At the the Wannier-Mott model (on r²SCAN's masses and permittivity) level, Ga2GeS (#122) shows a binding energy of the exciton by the Wannier-Mott model of 0.008 eV and a radius of the exciton by the Wannier-Mott model of 80.6 Å. At the r²SCAN level, interstitial H in Ti8GaC4 (I4/m) shows a binding energy of one added H atom of 0.67 eV, a volume that one added H atom takes up of 0.4 Å³ and a change of the cell's net moment with one H atom added of 0.00 μB. According to r²SCAN, a (101) slab of Sc3Ag4Al4 (#71) has a surface energy of 1.3 J/m2. At the r²SCAN+rVV10 level, BaPb2H2(CO3)2 (R-3m) shows a formation energy of -1.5 eV/atom. According to r²SCAN, Ca3TlN (Pm-3m) has a density of 4.75 g/cm³, an energy above competing phases of 26 meV/atom, a cohesive energy of 3.39 eV/atom and a states at Fermi level of 0.55 per eV per atom. According to r²SCAN+D4, NbS3-I (#2) has a barrier to sliding of 1.82 meV/Å² and a barrier to sliding, at the harder gap if there are two of 1.82 meV/Å². According to r²SCAN+rVV10, LiGe2Te3 (#12) has a formation energy of -0.3 eV/atom. At the r²SCAN level, CrGa2 (P4/mmm) shows a shear modulus of 53 GPa and a Young's modulus of 128 GPa. According to HSE06, YAP (YAlO3) has a theoretical band gap of 7.3 eV. According to a hydrogen-like model (on r²SCAN's band mass), a Sc-for-Cd substitution (Sc_Cd) in Cd2OTe (#122) (remark: a hydrogen-like estimate) has a defect's donor level by HSE06, below the conduction-band bottom of 0.00 eV and a defect's deepest level by HSE06, from the nearer band edge of 0.00 eV. Experimentally, SrZrSi2O7 (P21/c) has a volume of 13.28 Å³/atom (295 K, diffraction). According to r²SCAN+rVV10, SrZrSi2O7 (P21/c) has a volume of 13 Å³/atom. Experimentally, Ga2AlN3 (alloy, P63mc) has a band gap of 4.09 eV (film, photoluminescence peak). According to DD-RSH-CAM, Ga2AlN3 (#44) has a theoretical band gap by DD-RSH-CAM of 4.33 eV. According to r²SCAN, LaIr2P (#63) has a formation energy of -1.1 eV/atom. According to r²SCAN, against HSE06's band edges, a Zn-for-Al substitution (Zn_Al) in Al2GeTe (#122) has a defect's acceptor level, above the valence-band top of 0.14 eV and a defect's deepest level, from the nearer band edge of 0.14 eV. At the r²SCANh level, LiCu15Zn8Ge8S32 (#81) shows a formation energy of -0.6 eV/atom. According to r²SCAN, Ba3BiRu2O9 (C2/c) has a density of 7.08 g/cm³, an energy above competing phases of 6 meV/atom and a cohesive energy of 5.14 eV/atom. According to r²SCAN, a N interstitial (N_i) in Sc2ZnN (#63) has a binding energy of one added N atom of 2.85 eV, a volume that one added N atom takes up of 1.5 Å³ and a change of the cell's net moment with one N atom added of 0.00 μB. According to the filling of voids (a learned potential's choice of filling), TiV2O4 (P-1) (element: Li) has a Li atoms taken up per formula unit of 1. At the r²SCAN+rVV10 level, Mg3Nb6O11 (#164) shows a net magnetic moment of 0.0 μB/atom. According to r²SCAN, La2Pt3ZnSi4 (#115) has a net magnetic moment of 0.0 μB/atom. At the evGW0 from r²SCAN level, AlGeTe3 (#162) shows a least direct gap by evGW0 of 2.07 eV. According to r²SCAN, a (201) slab of Nb6RhPd (#200) has a surface energy of 2.6 J/m2. At the r²SCAN level, half-Heusler MgPdSb (#216) shows a volume of 21 Å³/atom. According to HSE06+D3, AgZnGaS3 (Cm) has a theoretical least direct gap of 2.08 eV, a theoretical band gap with spin-orbit coupling of 2.02 eV, a density of 4.62 g/cm³ and an energy above competing phases of 22 meV/atom. According to r²SCAN+rVV10, a (010) slab of CrB-type VB has a surface energy of 4.4 J/m2. At the r²SCAN level, Mg3Ag4 (#148) shows a shear modulus of 27 GPa and a Young's modulus of 72 GPa. At the r²SCAN level, a (031) slab of Y3Cu11 (#71) shows a surface energy of 1.4 J/m2. According to r²SCAN, double perovskite La2MgIrO6 has a bulk modulus of 159 GPa. At the r²SCAN level, the neutral N vacancy (V_N) in β-GaN (N-rich) shows a formation energy of 3.8 eV. At the HSE06 level, Cu3InTe4 (P-4m2) shows a theoretical band gap of 0.0 eV. At the r²SCAN level, DyBi3O6 (#148) shows a bulk modulus of 54 GPa. At the RPA on RPBE's orbitals, for r²SCAN's lowest face level, ZrIn (P4/mmm) shows a surface energy by the RPA of 1.49 J/m².